First-principles data

| compound | symmetry | case | method | remark | result | measured |
|---|---|---|---|---|---|---|
| Zn8SSe7 | P3m1 | - | vdW-DF-C09 | - | computed maximum bandgap in the neighbourhood of the Fermi energy 1.478 eV; computed ε(lowest unoccupied) − ε(highest occupied) 1.478 eV | - |
| FeMnCaGe2(1 0 0) slab | I-4m2, No. 119 | d_slab = 7.7 Å | r2SCAN | - | work function Φ 3.87 eV | - |
| Pt3Al | Pm-3m | (311) surface, 4.7 Å film | PBEsol | - | work function Φ 5.29 eV | - |
| BiLu2O2 | - | thin film exposing the (101) face, approximately 7 Å thick, indexed in the ordered unit cell, with La on the outermost Lu sites | HSE12+SOC | - | computed bandgap 0.00 eV | - |
| ZnCu8La3 | P3m1, No. 156 | neutral lanthanum-on-copper antisite defect (La(Cu)) (next to 6 Cu and 6 La), 36-atom supercell, referenced to the pure elements | PET-OMat-S (machine-learned potential) | - | E_form 1.50 eV | - |
| Ni2MnSc3 | P4/mmm, No. 123 | - | r2SCAN | - | E_f -0.33 eV/atom | - |
| Al6Pt4Ca | P-6m2, No. 187 | germanium on the aluminum site (Ge(Al)) (5-fold site), 1-in-18 replacement | TM | doubtful: it includes the strain energy of another functional's geometry | substitutional energy 0.61 eV | - |
| KCN6O2 | P-1, No. 2 | phosphorus on the carbon site (P(C)), 1-in-4 replacement | HSE06 | - | computed maximum bandgap in the neighbourhood of the Fermi energy 1.630 eV; computed ε(lowest unoccupied) − ε(highest occupied) 1.630 eV; total spin magnetic moment of the cell 1 Bohr magnetons; maximum spin magnetic moment on a single atom 0.159 Bohr magnetons | - |
| TaPd2 | I4/mmm | (001) surface, 8.4 Å film | optB88-vdW | - | electronic DOS in a window of about ±0.2 eV centered on the Fermi energy 0.961 states/eV per atom | - |
| Sc5FeZn4 | P4/mmm | (110) surface, 6.8 Å film | HSE06 | - | computed bandgap 0.00 eV | - |
| Al3V2 | C2/m, No. 12 | - | LDA | - | electronic DOS in a window of about ±0.4 eV centered on the Fermi energy 0.520 states/eV per atom | - |
| Engel's salt (KMgH9C2O10) | - | neutral hydrogen vacancy (V(H)) (site 1 of 5), 46-atom supercell, referenced to the pure elements | PBEsol | - | E_form 2.76 eV | - |
| InAuPd4 | C2/m, No. 12 | - | r2SCAN | - | electronic DOS in a window of about ±0.2 eV centered on the Fermi energy 0.406 states/eV per atom | - |
| MgTe | R3m | - | PBEsol | - | computed maximum bandgap in the neighbourhood of the Fermi energy 2.372 eV; computed ε(lowest unoccupied) − ε(highest occupied) 2.372 eV | MgTe (phase not stated): band gap = 3.6 eV |
| ZrO2 | C2/m | (001) surface, 13.0 Å film | HSE06 | - | computed minimum vertical band gap 5.771 eV | bulk ZrO2 (monoclinic, P21/c): smallest direct gap = 5.3 eV (electron energy loss spectroscopy) |
| Ru9ZrHf2C3 | P-3m1, No. 164 | - | r2SCAN | - | E_f -0.42 eV/atom | - |
| HfAgYS4 | Imma, No. 74 | - | PET-OMat-S (machine-learned potential) | - | isotropic shear modulus μ (Hill approximation) 22.97 GPa; E_VRH 61.46 GPa; Hill-averaged Poisson ratio 0.338 | - |
| 1T-TaS2 | - | indium on the tantalum site (In(Ta)), 1-in-9 replacement | r2SCAN | doubtful: it includes the strain energy of another functional's geometry | substitutional energy 2.31 eV | - |
| CsMnInCl6 | P312 | (11-20) surface, 9.8 Å film | r2SCAN | - | magnetic moment 0.56 μB per atom | - |
| Ba2MnO4 | I4/mmm | (100) surface, 9.8 Å film | PET-OMat-S (machine-learned potential) | not the ground state | surface energy σ 0.79 J/m² | - |
| InGaAl2P4 | I-42m | - | mTASK | - | computed bandgap 2.50 eV | - |
| TaGa16Te15 | P3m1, No. 156 | - | r2SCAN+D3(BJ) | - | cell parameter a 8.107 angstrom; c-axis lattice parameter 16.05 angstrom | - |
| WTe2 | - | antimony on the tellurium site (Sb(Te)) in a sheet, 1-in-24 replacement | HSE06 | - | computed maximum bandgap in the neighbourhood of the Fermi energy 1.316 eV; computed ε(lowest unoccupied) − ε(highest occupied) 0.000 eV | - |
| Ni7Fe5Mn2 | P4/mmm, No. 123 | - | AM05 | doubtful: it includes the strain energy of another functional's geometry | E_f -0.02 eV/atom | - |